formula & space group & system & functional & remark & result & lab value \\
\hline
Pd$_{6}$VNb & P-6m2 & - & r²SCAN & - & electronic density of states near the Fermi level (within about 0.2 eV) 0.600 states/eV per atom; spin polarisation of the electronic states near the Fermi level 25.11 %; shear modulus (VRH average) 72.86 GPa; E$_{VRH}$ 194.8 GPa; elastic stiffness c11 321.4 GPa; elastic stiffness c12 138.7 GPa & - \\
Zr3Au2In & P4/mmm & -1% uniaxial strain along [001] & LDA & - & electronic density of states near the Fermi level (within about 0.2 eV) 0.830 states/eV per atom; tension-positive uniaxial stress -0.849 GPa & - \\
PbSnCu$_{5}$ & P4/mmm & - & r²SCAN & - & theoretical band gap 0.00 eV & - \\
Sc2CI2 & P-3m1 & - & rev-vdW-DF2 & - & elastic stiffness c44 11.33 GPa; Poisson's ratio from the Hill-averaged bulk and shear moduli 0.247 & - \\
Al$_{2}$Ca$_{2}$Te$_{5}$ & P-3m1 & - & rSCAN & doubtful: it includes the strain energy of another functional's geometry & ΔH$_{f}$ -1.09 eV atom⁻¹ & - \\
Cd$_{2}$Li$_{2}$KRbTe$_{4}$ & C222 & - & PBEsol & - & theoretical band gap 1.39 eV & - \\
VMn2 & Fd-3m & - & BLYP & - & ΔH$_{f}$ -0.07 eV atom⁻¹ & - \\
Zr2CrTi2Mn & Cmcm & - & r²SCAN & - & Debye temperature from elastic wave velocities 295.6 K & - \\
Tl$_{2}$Pt$_{3}$SeS & R3m & - & PBEsol & - & ρ 12.94 g/cm^3; mean nearest-neighbour distance 2.516 Å; cell length a 5.842 Å; mean bond length between the Pt site and its 2 nearest neighbours 2.393 Å & - \\
BiAlPt2ZrHf & I-4, no. 82 & -1% uniaxial strain parallel to [001] & PBEsol & - & directionally averaged hole effective mass (harmonic mean) 0.851 m0; strain energy 0.962 meV atom⁻¹; tension-positive uniaxial stress -1.462 GPa & - \\
AlCuCoRu & P4mm & - & r²SCAN & - & electronic density of states near the Fermi level (within about 0.2 eV) 0.737 states/eV per atom; average band velocity magnitude at E$_{F}$ 3.249 10⁵ m/s; spin polarisation of the electronic states near the Fermi level -63.66 %; max. atomic spin moment m$_{s}$ 1.360 μB & - \\
AlCd$_{2}$ & Immm & - & OFR2 & - & atomic volume 20.0 Å³/atom & - \\
Sn4Pb2STe5 & P3m1 & +3% uniaxial strain along [11-20], other dimensions held & PBE0 & - & theoretical lowest direct bandgap 1.169 eV & - \\
BeTe & F-43m & (111) in-plane biaxial strain of +1.6% & r²SCAN & - & atomic volume 23.2 Å³/atom & - \\
TaBiCa$_{2}$O$_{6}$ & C2/m & - & PBEsol & without LO-TO splitting & highest Γ-point phonon frequency 751 1/cm & - \\
Cd6SeTe5 & P3m1 & - & HSE06 & - & theoretical band gap 1.27 eV & - \\
Au$_{3}$GeS$_{4}$ & Pmn2$_{1}$ & - & r²SCAN & - & electronic density of states near the Fermi level (within about 0.4 eV) 0.467 states/eV per atom & - \\
ScPS$_{2}$ & C2/c & - & PET-OMAD-S (machine-learned potential) & - & lowest optical-branch frequency at the BZ center (negative for an imaginary mode) -215.2 1/cm & - \\
Hf2Mn & I4/mmm & - & HSEsol+SOC & - & atomic volume 17.5 Å³/atom & - \\
Si$_{3}$CSe$_{8}$ & C2 & - & PBEsol+D3(BJ) & - & directionally averaged hole effective mass (harmonic mean) 1.081 m0 & - \\
La3Au3Al4Ga2 & Cm & +1.8% shear strain between [001] and [010] & r²SCAN & - & mean nearest-neighbour distance 2.734 Å; shortest Al–neighbor distance in the first coordination shell 2.571 Å; largest Al–ligand distance in the first coordination shell 2.881 Å & - \\
Fe$_{2}$YO$_{6}$ & P-31m & - & optB88-vdW+U+SOC & - & theoretical band gap 0.00 eV & - \\
Ta$_{3}$C & Cmcm & - & r²SCAN & - & atomic volume 14.4 Å³/atom & - \\
Pt$_{3}$Te$_{2}$ & R32 & (11-20) in-plane biaxial strain of -1.5% & r²SCAN & - & atomic volume 21.0 Å³/atom & - \\
MoW$_{3}$S$_{8}$ & Imm2 & at p = 2 GPa & r²SCAN+D3(BJ) & doubtful & electron band mass 0.55 m0 & - \\
SnAg & P6/mmm & - & PBEsol & doubtful & electronic density of states near the Fermi level (within about 0.2 eV) 0.421 states/eV per atom & - \\
Ni$_{4}$Pt$_{7}$ & P-1 & (010) in-plane biaxial strain of -2% & PBEsol+DMFT & - & largest lasting magnetic moment of any d shell in the paramagnetic regime 0.360 μB; largest instantaneous d-electron local moment 1.055 μB; mass enhancement factor 1.572 & - \\
ZnCd$_{3}$S$_{4}$ & P-43m & - & PBEsol & - & atomic volume 23.3 Å³/atom & - \\
FeNi & P4$_{2}$/mmc & input structure in space group P42/mmc & SevenNet-l3i5 (machine-learned potential) & - & atomic volume 11.2 Å³/atom & FeNi (P4/mmm): volume 11.49 Å³/atom (diffraction) \\
Ir$_{3}$Fe & Pm-3m & uniaxially strained by +2.25% along [110] & r²SCAN & - & total magnetic moment per atom 0.00 μB per atom & - \\
Ir$_{4}$Cr$_{3}$ & I4/mmm & - & PET-OMat-S (machine-learned potential) & - & atomic volume 13.4 Å³/atom & - \\
Ga$_{5}$NPAs$_{3}$ & P1 & ordered P1 structure with 45% unlike-atom pairs & OFR2 & doubtful: it includes the strain energy of another functional's geometry & energy per atom referenced to the Cm-ordered phase with 42% unlike pairs 1.892 meV atom⁻¹ & - \\